Computed values

formula, space group, case, method, result, measured
quartz (silica), "P3221, trigonal", "(0001) face, slab thickness = 9.2 Å", LAK, electron affinity 4.62 eV, SiO2 (amorphous): electron affinity = 0.9 eV (298 K)
Ge1 Sn1, "P3m1, trigonal", "neutral Sn vacancy (site 2 of 4), 32 atoms/cell", rev-vdW-DF2, DOS within ~0.4 eV of EF 0.323 states/eV per atom, -
beta-HgS, F-43m, -, PET-OMAD-S+D3(BJ) (machine-learned potential), volume 24.6 A^3/atom, volume = 25.05 Å³/atom (diffraction)
AuCrO2, R-3m, -, DFT (PBE), maximum site-projected spin moment 2.837 Bohr magnetons, -
strontium (Sr), -, "(311)-oriented film, with a thickness of about 8 Å", DFT (PBEsol), workfunction 2.53 eV, -
α-tin monoxide, "P4/nmm, tetragonal", "2D sheet, 3L", DFT-LDA, cleavage energy Ecl 0.58 J/m², -
Mo1 S4 V1, "P-6m2, hexagonal", -, SCAN, DOS within ~0.4 eV of EF 0.155 states/eV per atom; spin polarization near the Fermi level -37.40 %; maximum site-projected spin moment 0.968 Bohr magnetons, -
gamma-TiCu, -, -, BLYP, DOS within ~0.2 eV of EF 0.633 states/eV per atom; mean Fermi velocity ⟨vF⟩ 3.820 10⁵ m/s, -